HSE06+D3 predicts that rutile chromium dioxide has a spin contribution to the Cr magnetic moment of 1.79 μB.
revTPSS predicts that P-phase NaNbO3 (Pbcm) has a cell volume per atom of 12.1 Å³/atom. When NaNbO3 (Pbcm) is measured, the volume is 11.88 Å³/atom (diffraction).
revPBE+D3 predicts that monoclinic sodium hexatitanate (C2/m) has a ΔE_f of -2.80 eV per atom. When it is measured, the formation enthalpy is -6320 kJ/mol (powder, 298.15 K, hydrofluoric acid solution calorimetry).
HSEsol predicts that L21 SnCuRh₂ has a cell volume per atom of 14.1 Å³/atom. Experimentally, it has a volume of 14.51 Å³/atom (diffraction).
HSE06+D3 predicts that Cs2HgSn3S8 (P212121) has a ΔE_f of -0.75 eV per atom.
revPBE+D3 predicts that filled skutterudite Fe₄PrP₁₂ has a cell volume per atom of 13.3 Å³/atom. When Fe4PrP12 (Im-3) is measured, the volume is 14.03 Å³/atom (diffraction).
HSE06+D3 gives orthorhombic Bi₂I₄O₁₃ (P2₁2₁2₁) a cell volume per atom of 15.2 Å³/atom. In experiments on it, the volume is 15.62 Å³/atom (163 K, diffraction).
HSE06+D3 gives chalcopyrite copper indium sulfide (I-42d) a θ_Debye of 284 K. When it is measured, the Debye temperature is 273 K (calorimetric, low-temperature heat capacity).
r2SCAN+rVV10 gives monoclinic boron carbide (Cm) a cohesive energy of 6.71 eV per atom. As measured, B4C (rhombohedral, R-3m) has a cohesive energy of 6.36 eV per atom (atomization energy from thermochemical data at 298 K).
B3LYP predicts that LiV3O8 (P21/m) has a NAC-corrected ω_max at Γ of 1090 1/cm.
RPBE predicts that perovskite potassium copper fluoride (I4/mcm) has a spin contribution to the Cu magnetic moment of 0.61 μB. As measured, it has an ordered moment of 0.54 μB (tetragonal D4h^18, for Cu, 4.2 K).
B3LYP gives lacunar spinel Nb₄GaS₈ a calculated band gap E_g of 0.00 eV. As measured, it has a band gap of 0.13 eV (cubic lacunar spinel, single crystal, 300 K, infrared reflectivity).